r2SCAN meta-GGA gives Ta2CoAs (P21/m) a magnetic moment of 0.18 μB/atom.
r2SCAN meta-GGA gives tetragonal NpO3 (I4/mcm, #140) a magnetic moment of 0.00 μB/atom.
r2SCAN+U gives Tl2SrMnF6 (Pmmn) a magnetic moment of 0.50 μB/atom.
r2SCAN+rVV10 gives trigonal HgNb2Te4 (P3m1, #156) a magnetic moment of 0.00 μB/atom.
r2SCAN meta-GGA gives Ce6Mg23Sb (Fm-3m) a magnetic moment of 0.09 μB/atom.
r2SCAN meta-GGA predicts that monoclinic ScZr6Fe2 (C2/m, #12) has a magnetic moment of 0.00 μB/atom.
r2SCAN meta-GGA gives monoclinic NiPt (P2/m, #10) a magnetic moment of 0.00 μB/atom. Experimentally, Ni0.5Pt0.5 (alloy, Fm-3m) has a saturation moment per atom of 0.22 μB (average moment per atom).
r2SCAN+rVV10 predicts that CsAg2RuBr8 (P-1) has a magnetic moment of 0.00 μB/atom.
r2SCAN+rVV10 gives monoclinic Y5Sb2 (C2/c, #15) a magnetic moment of 0.36 μB/atom.
r2SCAN meta-GGA predicts that orthorhombic V6MnRu (Amm2, #38) has a magnetic moment of 0.01 μB/atom.
r2SCAN meta-GGA predicts that cubic NpSnF6 (Fm-3m, #225) has a magnetic moment of 0.00 μB/atom.
r2SCAN+U predicts that CoMn4O8 (R-3m) has a magnetic moment of 0.85 μB/atom.
r2SCAN meta-GGA predicts that tetragonal ScHf2Co2 (P4/mbm, #127) has a magnetic moment of 0.00 μB/atom.
r2SCAN+rVV10 predicts that C12H16Cl2CuN4O2 (P-1) has a magnetic moment of 0.00 μB/atom.
r2SCAN meta-GGA predicts that monoclinic SrLa8Co2 (C2/m, #12) has a magnetic moment of 0.00 μB/atom.
r2SCAN meta-GGA predicts that Fe5Al (Cmmm) has a magnetic moment of 2.11 μB/atom.
r2SCAN meta-GGA predicts that perovskite CuSeO3 (Pnma) has a magnetic moment of 0.20 μB/atom. Measurements on CuSeO3 (Pnma) find a saturation moment per atom of 0.14 μB (powder, magnetometry).
r2SCAN meta-GGA gives WPd12Sn3 (P4/mmm) a magnetic moment of 0.06 μB/atom.
r2SCAN meta-GGA gives tetragonal Ti5Rh (P4/mmm, #123) a magnetic moment of 0.00 μB/atom.
r2SCAN meta-GGA predicts that Ti3Pd4Al2 (C2/m) has a magnetic moment of 0.00 μB/atom.
r2SCAN+U gives Li2MnGeCl6 (R3) a magnetic moment of 0.00 μB/atom.
r2SCAN+U gives monoclinic Mg3Mn3(AsO4)4 (P2_1/c, #14) a magnetic moment of 0.00 μB/atom.
r2SCAN meta-GGA predicts that Mn2Ga (Pnma) has a magnetic moment of 0.00 μB/atom. In the lab, Mn2Ga (D022, I4/mmm) shows a saturation moment per atom of 0.47 μB.
r2SCAN meta-GGA gives orthorhombic KPdU2S4 (Cmcm, #63) a magnetic moment of 0.62 μB/atom.
r2SCAN+U gives rhombohedral Ba4NiO6 (R-3c, #167) a magnetic moment of 0.00 μB/atom.
r2SCAN meta-GGA gives tetragonal Li2EuScF8 (I-4, #82) a magnetic moment of 0.50 μB/atom.
r2SCAN+U predicts that monoclinic KUO(PO4) (C2/c, #15) has a magnetic moment of 0.00 μB/atom.
r2SCAN meta-GGA gives tetragonal NaCa2EuF8 (I4/mmm, #139) a magnetic moment of 0.50 μB/atom.
r2SCAN+U predicts that trigonal NiZrTeO6 (P-31c, #163) has a magnetic moment of 0.00 μB/atom.
r2SCAN meta-GGA gives triclinic NaAg2CuCl6 (P1, #1) a magnetic moment of 0.00 μB/atom.
r2SCAN+rVV10 predicts that triclinic SrBi5O9 (P1, #1) has a magnetic moment of 0.00 μB/atom.
r2SCAN+U predicts that tetragonal Sr2CuF6 (I4/mmm, #139) has a magnetic moment of 0.00 μB/atom.